Computed values

SeO2 (space group Fm-3m) / r2SCAN+D3(BJ) / calculated band gap 0.7 eV
Ni2AlIn (space group Pmma), +3.6% shear strain between [010] and [100] / r²SCAN / density of states within about 0.4 eV of the Fermi level 0.437 states/eV per atom / energy relative to the unstrained cell 3.254 meV/atom / shear stress 1.911 GPa
Zr<sub>2</sub>Pt<sub>2</sub>Se<sub>5</sub>Te<sub>3</sub> (space group Pm, monoclinic), +0.8% [100] uniaxial strain / r2SCAN+rVV10 / lattice constant a 6.342 Å / lattice constant b 3.822 Å / lattice constant c 12.56 Å / density 7.372 g/cm³ / mean distance to the nearest neighbour 2.608 Å / shortest distance from Se to its first shell of neighbours 2.538 Å
β-quartz-type AlPO<sub>4</sub> / SevenNet-0 (machine-learned potential) / volume 15 Å³/atom [expt.: AlPO4 (P3121): volume = 12.89 Å³/atom (diffraction)]
chalcopyrite MgSiAs<sub>2</sub> / QSGW / calculated smallest direct gap 1.980 eV / median energy of the optical transitions 5.033 eV [expt.: optical gap = 1.83 eV (at an unstated temperature)]
Y3Ni2AgAl3 (space group P-62m) / SevenNet-0 (machine-learned potential) (remark: without LO-TO splitting) / highest zone-center phonon 256 cm-1
Cd<sub>2</sub>Zn<sub>2</sub>Hg<sub>2</sub>S<sub>3</sub>Se<sub>3</sub> (space group P1, triclinic) / Stillinger-Weber (force field) / volume 25 Å³/atom
C<sub>24</sub>H<sub>14</sub>N<sub>2</sub>O<sub>2</sub>Te<sub>2</sub> (space group P2<sub>1</sub>/c, monoclinic) / revTPSS (remark: doubtful) / electron effective mass 4.50 m_e